{"formula": "hexagonal LiO", "case": "-4.5% biaxial strain in the (10-10) plane", "xc": "r²SCAN", "remark": "doubtful", "direction-averaged hole mass m_h (harmonic mean) [m0]": 1.798}
{"formula": "C4Se6", "sg": "P21/c", "case": "at 1 GPa", "xc": "r2SCAN+D3(BJ)", "average volume per atom [Å^3/atom]": 20.6}
{"formula": "Ti3Cu4", "sg": "I4/mmm", "case": "-0.8% uniaxial strain along [001]", "xc": "PBEsol+DMFT", "largest local d moment surviving at long times in the paramagnet [μ_B]": 0.360, "max. d-shell μ_inst [μ_B]": 1.698, "quasiparticle mass enhancement factor m*/m_b": 1.337}
{"formula": "ordered Cd0.25Zn0.75S0.75Se0.25", "sg": "Amm2", "xc": "r²SCAN", "average volume per atom [Å^3/atom]": 21.7}
{"formula": "intermetallic Ta2MnRu3", "sg": "P4/mmm", "xc": "mBEEF", "net magnetic moment μ [μB per atom]": 0.75}
{"formula": "C4H16B5NO11", "sg": "P1", "case": "-1.5% biaxial strain in the (001) plane", "xc": "HSE12", "theoretical band gap E_g [eV]": 7.75}
{"formula": "ordered Pb2SnS0.5Te2.5", "sg": "P3m1", "xc": "optB88-vdW", "remark": "doubtful", "effective mass of electrons [m0]": 0.12}
{"formula": "ordered SnZnTe0.75Se1.25", "sg": "Cmm2", "case": "Cmm2 order with 58% unlike pairs", "xc": "r2SCAN+rVV10", "cell parameter a [angstrom]": 8.622, "length of lattice vector b [angstrom]": 8.696, "lattice constant c [angstrom]": 12.08, "density [g/cm3]": 5.551, "average nearest-neighbor distance ⟨d_NN⟩ [angstrom]": 2.684}
{"formula": "L10 AuCu", "sg": "P4/mmm", "xc": "HSEsol", "N(E) within ~0.2 eV of E_F [states/eV per atom]": 0.239}
{"formula": "hafnium zinc oxide (Hf2ZnO)", "sg": "Cmcm", "xc": "GGA-PBEsol", "average volume per atom [Å^3/atom]": 14.6}
{"formula": "gold silver telluride (AuAg2Te2)", "sg": "C2/m", "case": "+2.4% biaxial strain in the (010) plane", "xc": "GGA-PBEsol", "N(E) within ~0.2 eV of E_F [states/eV per atom]": 0.288, "E_strained − E_unstrained [meV per atom]": 1.435, "⟨σ_∥⟩ (tension positive) [GPa]": 0.515}
{"formula": "ordered VMn2Ge0.5Si0.5", "sg": "P4/mmm", "xc": "HSE", "elastic modulus C33 [GPa]": 460.4, "elastic modulus C44 [GPa]": 98.88, "Hill-averaged Poisson ratio": 0.293, "polycrystalline P-wave velocity [km/s]": 7.430, "polycrystalline shear wave velocity [km/s]": 4.017, "elastic Debye temperature θ_D [K]": 595.6}
{"formula": "Rb2GeClBr5", "sg": "I4mm", "case": "+0.8% biaxial strain in the (001) plane", "xc": "HSE", "theoretical minimum direct band gap [eV]": 2.186}
{"formula": "CoCuP2O7", "sg": "C2", "xc": "GGA-PBEsol", "average volume per atom [Å^3/atom]": 10.6, "measured": "CoCuP2O7 (P1): volume 10.79 Å³/atom (293 K, diffraction)"}
{"formula": "intermetallic CaLiGa3", "sg": "I-4m2", "case": "-4.5% uniaxial strain along [100]", "xc": "GGA-PBEsol", "N(E) within ~0.2 eV of E_F [states/eV per atom]": 0.349, "E_strained − E_unstrained [meV per atom]": 8.052, "stress along the uniaxial loading direction (positive for tension) [GPa]": -2.808}
{"formula": "In3Al2P3Sb2", "sg": "Imm2", "xc": "PET-OMat-S (machine-learned potential)", "average volume per atom [Å^3/atom]": 27.6}
{"formula": "ordered Sn0.5Ge0.25Si0.25", "sg": "R-3m", "case": "+2.4% biaxial strain in the (11-20) plane", "xc": "GFN1-xTB (tight binding)", "E_strained − E_unstrained [meV per atom]": 9.605, "⟨σ_∥⟩ (tension positive) [GPa]": 2.251}
{"formula": "AgHSe", "sg": "Cc", "xc": "GGA-PBEsol", "effective mass of electrons [m0]": 0.16}
{"formula": "Sr2IrGa2", "sg": "C2/m", "xc": "PBEsol+SOC", "remark": "doubtful: it includes the strain energy of another functional's geometry", "E_form [eV per atom]": -0.45}
{"formula": "Rh3Pt5", "sg": "I-4m2", "xc": "LDA", "remark": "doubtful: it includes the strain energy of another functional's geometry", "E_form [eV per atom]": 0.01}
{"formula": "titanium chloride (TiCl3)", "case": "two-dimensional structure, +1% uniaxial strain along a shortest lattice vector", "xc": "r²SCAN", "largest atomic spin magnetic moment [μ_B]": 0.883, "E_strained − E_unstrained [meV per atom]": 12.96, "in-plane uniaxial stress (+ tensile, − compressive) [N/m]": 0.817}
{"formula": "Sn7Ge6Si", "sg": "R3m", "xc": "LAK", "N(E) within ~0.4 eV of E_F [states/eV per atom]": 0.047}
{"formula": "uranium copper antimonide (U2Cu4Sb5)", "sg": "I4/mmm", "xc": "GGA-PBEsol", "E_form [eV per atom]": -0.11}
{"formula": "ordered Sn2.5Si0.5N4", "sg": "R-3m", "xc": "AM05", "effective mass of electrons [m0]": 0.13}
{"formula": "ordered Sn0.2Ge0.8Se", "sg": "Immm", "case": "+2% uniaxial strain along [001]", "xc": "SOGGA11", "E_strained − E_unstrained [meV per atom]": 2.030, "stress along the uniaxial loading direction (positive for tension) [GPa]": 1.536}
{"formula": "Pd3InSn2", "sg": "P-6m2", "xc": "GGA-PBEsol", "E_form [eV per atom]": -0.47}
{"formula": "intermetallic Pt4CoAl5", "sg": "P4/mmm", "case": "+1.5% shear strain between [001] and [100]", "xc": "v2-sregTM", "N(E) within ~0.2 eV of E_F [states/eV per atom]": 0.337, "spin polarisation in the vicinity of the Fermi level [%]": 7.14, "largest atomic spin magnetic moment [μ_B]": 0.872}
{"formula": "Pb2MgSeTe2", "sg": "I4/mmm", "case": "on the lattice of Pb2CdSeTe2", "xc": "GGA-PBEsol", "theoretical band gap E_g [eV]": 0.54}
{"formula": "C15H15N3O2", "sg": "P-1", "case": "at 4 GPa", "xc": "rVV10", "cell parameter a [angstrom]": 7.844, "length of lattice vector b [angstrom]": 7.918, "lattice constant c [angstrom]": 10.20, "density [g/cm3]": 1.663, "average nearest-neighbor distance ⟨d_NN⟩ [angstrom]": 1.146, "distance from hydrogen to the closest atom in its first coordination shell [angstrom]": 1.037, "measured": "C15H15N3O2 (P-1): a = 8.237, b = 8.499, c = 11.211 Å (single crystal, 130 K, single-crystal diffraction, on the paper's own axes)"}
{"formula": "lead zinc sulfide (PbZn4S5)", "sg": "I-4m2", "xc": "GGA-PBEsol", "effective mass of electrons [m0]": 0.75}
{"formula": "intermetallic CoNi2Hg", "sg": "P4/mmm", "xc": "PET-OMat-S (machine-learned potential)", "lowest optical phonon frequency at Γ (imaginary shown as negative) [cm⁻¹]": 79.90}
{"formula": "intermetallic CsCd4Bi3", "sg": "P4/mmm", "xc": "PET-MAD-S 1.6 (machine-learned potential)", "average volume per atom [Å^3/atom]": 34.0}